First-principles data

Within DFT-PBE, the (100) surface of rutile VO2 [P42/mnm] (11.5 Å film) is found to have a density of electronic states g(E) within roughly 0.2 eV on either side of the Fermi level of 0.459 states/eV per atom, a spin polarisation in the vicinity of the Fermi level of 96.48 % and a highest spin magnetic moment among all atomic sites of 1.301 Bohr magnetons. Within PET-OMAD-S (machine-learned potential), ordered Ga0.75Al0.25As0.5P0.25Sb0.25 [Pm, #6] is found to have a VRH shear modulus G of 34.48 GPa, an E_VRH of 87.46 GPa, a max. Γ phonon freq. (computed cell) of 387.9 1/cm and an alloy formation enthalpy from the R3m parent compounds Ga3AlAs3Sb and Ga3AlP3Sb of 0.471 meV/atom. Within BLYP, the point defect V_Pt^0 (5-fold site) in YPt2Si2 [P4/nmm, #129] (30-atom cell) is found to have a density of electronic states g(E) within roughly 0.4 eV on either side of the Fermi level of 0.467 states/eV per atom. In12P6As3Bi2Sb [P1] was studied in DFT-PBEsol, where its density equals 5.612 g/cm³, its ⟨dNN⟩ equals 2.600 Å, its cell length a equals 8.667 Å, its lattice parameter b equals 9.667 Å, its c lattice constant equals 9.686 Å and its average distance between Sb and its 4 nearest neighbours equals 2.771 Å. Within DFT-PBEsol, BaPbTi2O6 [I4mm, #107] is found to have an average volume per atom of 12.6 A^3/atom. Within HSE06@PBE, a freestanding sheet of tin(IV) oxide [P63mc, #186] (3 layers) is found to have a theoretical VBM–CBM gap of 3.73 eV. When bulk SnO2 (phase not stated) is measured, the band gap is 3.6 eV (macroscopic bulk). Within DFT-PBE, the point defect P_Se (site 1 of 2) in ordered In0.25Ga0.75Se0.5S0.5 [P3m1, #156] (1 in 8) (remark: doubtful: the moment doesn't fit the electron count, so bands are partly filled on this k-mesh) is found to have a net spin magnetic moment per cell of 0.515 Bohr magnetons and a highest spin magnetic moment among all atomic sites of 0.044 Bohr magnetons. Within MACE-MPA-0 (machine-learned potential), PtCuSn2 [P-3m1, #164] is found to have a ΔEf of -0.33 eV per atom. Within DFT-PBE, a (111)-oriented surface of L12 Fe3Ni (6.0 Å film) is found to have a density of electronic states g(E) within roughly 0.2 eV on either side of the Fermi level of 1.141 states/eV per atom, a spin polarisation in the vicinity of the Fermi level of -50.71 % and a highest spin magnetic moment among all atomic sites of 2.676 Bohr magnetons. Within DFT-r2SCAN, Hf2ZrGa [Pmm2, #25] is found to have an average volume per atom of 20.5 A^3/atom. ordered Sn0.5Ge0.25Si0.25 [Fmm2, #42] was studied in DFT-r2SCAN, where its theoretical VBM–CBM gap equals 0.00 eV. Within DFT-PBE, the point defect V_Be^0 in BeCo2O3 [Imm2, #44] (30-atom cell) is found to have an average outward breathing displacement of the defect's nearest neighbours of 0.325 Å and a maximum change in position of a host atom of 0.361 Å. Within PBE+D3(BJ), the (010) surface of CdP2 [Pna21] (8.2 Å film) (remark: doubtful: it includes the strain energy of another functional's geometry) is found to have a surface energy γ of 0.90 J/m^2. The point defect Ag_Cu in CuRh2S4 [I41/amd, #141] (1 in 4) was studied in DFT-PBE (remark: doubtful), where its density of electronic states g(E) within roughly 0.4 eV on either side of the Fermi level equals 0.486 states/eV per atom. Within DFT-HSE06, a freestanding sheet of molybdenum(IV) telluride is found to have an electron affinity χ of 3.68 eV. Within DFT-PBEsol, Ni6BSi2 [P-62m] is found to have a ΔEf of -0.55 eV per atom. Within DFT-PBEsol, diplatinum silicide [I4/mmm, #139] is found to have an average volume per atom of 15.3 A^3/atom. Experimentally, it has a volume of 15.49 Å³/atom (diffraction). A (100)-oriented surface of rutile titanium(IV) oxide [P42/mnm, #136] (9.2 Å film) was studied in PBEsol+U (remark: doubtful: it includes the strain energy of another functional's geometry), where its surface energy γ equals 0.94 J/m^2. In the lab, TiO2 (rutile, P42/mnm) shows a mean surface energy of 2.2 J/m² (surface enthalpy). Within rev-vdW-DF2, the point defect Se_i^0 in ordered W0.5Mo0.5Se0.5Te1.5 [P3m1, #156] (24-atom cell, from the pure elements) is found to have an E_f of 2.98 eV. Within DFT-PBE, Cd2AsCl [P3m1, #156] (remark: doubtful) is found to have a c44 of 5.34 GPa, a Voigt-Reuss-Hill Poisson ratio ν_VRH of 0.406, an isotropic aggregate VP of 2.650 km/s, a vt (polycrystal) of 1.056 km/s and a θD from the mean sound velocity of 113.6 K. Within DFT-r2SCAN, a (10-10)-oriented surface of greenockite (cadmium monosulfide) (14.6 Å film) is found to have a surface energy γ of 0.42 J/m^2. The point defect V_Ge^0 in Si2CGe [R3m, #160] (28-atom cell) was studied in DFT (LDA), where its density of electronic states g(E) within roughly 0.4 eV on either side of the Fermi level equals 0.156 states/eV per atom. Within HSE06@PBE, a freestanding sheet of ordered Hf0.5Zr0.5SnS4 [Pm, #6] (1 layer) is found to have an electron affinity χ of 4.92 eV. Within rev-vdW-DF2, the point defect As_Se (site 3 of 5) in ordered WS0.75Se1.25 [P3m1, #156] (1 in 15) is found to have a theoretical width of the largest electronic gap close to EF of 0.505 eV and a theoretical gap between the highest occupied and lowest unoccupied levels of 0.000 eV. Sr3ZrSn2O9 [Cmmm, #65] was studied in PW91, where its average volume per atom equals 14.3 A^3/atom. Within HSE06@PBE, ordered In0.4Ga0.2Al0.4N [R3m, #160] is found to have a theoretical width of the largest electronic gap close to EF of 1.846 eV and a theoretical gap between the highest occupied and lowest unoccupied levels of 1.846 eV. Within MACE-MPA-0 (machine-learned potential), the point defect Zn_Be^0 (site 2 of 2) in ordered BeZn0.5Cd1.5Te3 [P1, #1] (36-atom cell, from the pure elements) is found to have an E_f of -0.39 eV. A (10-10)-oriented film of Fe2Ni (about 10 Å thick ({211} on the underlying cubic axes), with Ru for the outermost Fe) was studied in DFT (LDA), where its ⟨dNN⟩ equals 2.346 Å, its distance between the outermost atomic planes equals 9.152 Å and its dNN between a substituted site and the rest of the film equals 2.313 Å. Within PET-OMat-S (machine-learned potential), IrCoCdSi [P4mm, #99] is found to have an average volume per atom of 14.0 A^3/atom. A (010)-oriented surface of Si2GeN4 [P21/m, #11] (7.4 Å film) was studied in PET-OMat-S (machine-learned potential), where its surface energy γ equals 2.41 J/m^2. Within TPSS, Sc3AlInN5 [Cm] is found to have a theoretical VBM–CBM gap of 1.26 eV. Within MACE-MPA-0 (machine-learned potential), the point defect V_Se^0 (site 5 of 5) in Cd6SSe5 [Cm, #8] (24-atom cell, from the pure elements) is found to have an E_f of 2.64 eV.